DFT results

Experimentally, unstrained CuLaOTe (P4/nmm) has a band gap of 2.4 eV (powder, optical measurement). Calculations on CuLaOTe (P4/nmm) (in the unit cell of CuInOTe) with LDA yield a calculated direct band gap of 0.989 eV.